When Cu3 K1 O2 [R-3m, rhombohedral] (fixed AgCu3O2 cell) is calculated with PBEsol, the ⟨ε_∞⟩ is 5.699, the n_∞ (orientational average) is 2.387 and the birefringence n_∥ − n_⊥ relative to the optic axis is -0.078.

When RuCuGa6 [P-6m2] is calculated with PET-OMat-S (machine-learned potential) (remark: without LO-TO splitting), the maximum zone-center phonon frequency (no LO-TO splitting) is 219 1/cm.

When Cd1 Mg1 O6 Sn2 [R3, rhombohedral] (pressurized to 8 GPa) is calculated with MS2, the calculated direct band gap is 2.172 eV.

We ran vdW-DF-cx on Ba1 O6 Ru2 Sr1 [Fm-3m, cubic] and found that its near-Fermi-level density of states (DOS, window half-width ≈ 0.2 eV) is 0.587 states/eV per atom, its spin polarization near E_F is 6.19 % and its largest local magnetic moment (spin contribution) is 0.952 μB.

We ran r2SCAN0 on Al1 N3 Sc1 Y1 [P3m1, trigonal] ((0001) biaxial strain, ε = +1%) and found that its calculated direct band gap is 3.685 eV.

We ran RPBE on CaC2-II [C2/c, monoclinic] and found that its calculated electronic band gap is 2.09 eV.

When ordered Al0.75Ga0.25Bi [P-43m, cubic] ((001) biaxial strain, ε = +1%) is calculated with PBEsol, the volume per atom is 32.2 A^3/atom.

We ran HSE06 on F2 Hf1 S1 [P4/mmm, tetragonal] and found that its calculated electronic band gap is 2.53 eV.

When Al1 As1 Ga2 P2 [P3m1, trigonal] (fixed In2AlP2As cell) is calculated with PBEsol, the c33 is 97.79 GPa, the c44 is 36.02 GPa, the Poisson's ratio (Hill) is 0.106, the longitudinal sound speed in the polycrystalline material is 5.124 km/s, the speed of sound (shear waves, polycrystal) is 3.402 km/s and the elastic Debye temperature θ_D is 381.4 K.

We ran PBE on Al4 B1 Ga1 N6 [Cm, monoclinic] and found that its calculated electronic band gap is 3.46 eV.

When an isolated sheet of Ni1 O1 (uniaxially strained in-plane by -1.6%, normal to a shortest lattice vector) is calculated with PBE, the near-Fermi-level density of states (DOS, window half-width ≈ 0.2 eV) is 0.656 states/eV per atom, the spin polarization near E_F is -44.24 %, the largest local magnetic moment (spin contribution) is 0.933 μB, the E(ε) − E(0) is 2.945 meV/atom and the uniaxial stress (tension positive) is -1.435 N/m.

Experiment gives SiO2 (rutile (stishovite), P42/mnm) a highest zone-centre phonon of 967 cm⁻¹ (Raman scattering). When fluorite-type SiO2 [Fm-3m] is calculated with LDA (remark: without LO-TO splitting), the maximum zone-center phonon frequency (no LO-TO splitting) is 616 1/cm.

When Li4CoF7 [F-43m] (+0.75% biaxial strain in the (001) plane) is calculated with PBE (remark: doubtful: the cells may differ in a second way, such as a distortion that only some of them made, so their differences needn't come from the stated change), the near-Fermi-level density of states (DOS, window half-width ≈ 0.4 eV) is 0.308 states/eV per atom, the spin polarization near E_F is -95.98 %, the E(ε) − E(0) is -1.738 meV/atom and the mean in-plane stress σ_∥ (positive = tensile) is 0.299 GPa.

When Ga1 O4 Sc1 Zn1 [R3m, rhombohedral] is calculated with AM05, the calculated direct band gap is 1.817 eV.

We ran PET-MAD-S 1.6 (machine-learned potential) on Cl2 F4 Rb2 W1 [P4/mmm, tetragonal] (remark: doubtful: it relaxed to a cell whose proportions differ from the given one's by over 8%) and found that its volume per atom is 21.0 A^3/atom.

We ran PET-MAD-S 1.6 (machine-learned potential) on Ba3S2Se [P-6m2] and found that its enthalpy of formation is -2.40 eV per atom.

We ran WC on Bi2 Li1 P1 Zn4 [P4/mmm, tetragonal] and found that its calculated electronic band gap is 0.00 eV.

When Au1 Cl2 Na1 [P4/mmm, tetragonal] (fixed NaAgCl2 cell) is calculated with PBE (remark: doubtful), the near-Fermi-level density of states (DOS, window half-width ≈ 0.2 eV) is 0.147 states/eV per atom.

We ran LDA on ordered Ge0.875Si0.125 [C2/m, monoclinic] ((001) biaxial strain, ε = +1%) and found that its E(ε) − E(0) is 2.393 meV/atom and its mean in-plane stress σ_∥ (positive = tensile) is 1.755 GPa.

In the lab, MgO (Fm-3m) shows a bulk modulus of 164 GPa. When h-MgO [P63/mmc] is calculated with PET-OMAD-S (machine-learned potential), the K_0 is 128 GPa.

When ordered Si0.1Ge0.9 [Imm2, orthorhombic] is calculated with GFN1-xTB (tight binding), the G_Hill is 34.29 GPa and the Hill Young's modulus E_H is 88.24 GPa.

We ran PET-OMAD-S (machine-learned potential) on Be3 Cd1 Se2 Te2 [Pm, monoclinic] and found that its volume per atom is 22.2 A^3/atom.

We ran PET-MAD-S 1.6 (machine-learned potential) on Ga3 N4 Y1 [P-43m, cubic] and found that its volume per atom is 12.9 A^3/atom.

We ran PBE+U on Bi1 Na1 O6 V2 [P1, triclinic] and found that its enthalpy of formation is -2.20 eV per atom.

When Ge3 O8 Zr1 [P2/c, monoclinic] (25% unlike-species pairs, P2/c ordering) is calculated with MACE-MPA-0 (machine-learned potential), the volume per atom is 11.8 A^3/atom.

We ran PBE+D3(BJ) on Ga1 In5 S1 Se5 [P3m1, trigonal] and found that its K_0 is 29 GPa.

We ran r2SCAN on O4 Sc1 Ta1 [Cmmm, orthorhombic] and found that its m_h* (harmonic average over directions) is 2.081 m₀.

We ran PBE on a sheet of InSe (+2.4% uniaxial strain in its plane, at right angles to a shortest lattice vector, other dimensions held) and found that its E(ε) − E(0) is 2.599 meV/atom and its uniaxial stress (tension positive) is 1.161 N/m.

As measured, unstrained SnSb (Fm-3m) has a volume of 28.79 Å³/atom (diffraction). We ran SCAN on NaCl-type SnSb (uniaxial strain ε = +0.5% along [001]) and found that its volume per atom is 28.8 A^3/atom.

When N6 W1 Zr5 [C2/m, monoclinic] is calculated with optB88-vdW, the volume per atom is 11.9 A^3/atom.

When ordered Al0.75Ga0.25P [P-43m, cubic] ((111) in-plane biaxial strain of +1.6%, no out-of-plane cell relaxation) is calculated with r2SCAN+D4 (remark: doubtful), the conduction-band effective mass is 0.53 m₀.

When unstrained MnCO3 (calcite, R-3c) is measured, the ordered moment is 5 μB (for Mn). When rhodochrosite (MnCO3) [R-3c] (-1.5% biaxial strain in the (10-10) plane) is calculated with r2SCAN, the largest local magnetic moment (spin contribution) is 4.555 μB, the E(ε) − E(0) is 2.590 meV/atom and the mean in-plane stress σ_∥ (positive = tensile) is -2.739 GPa.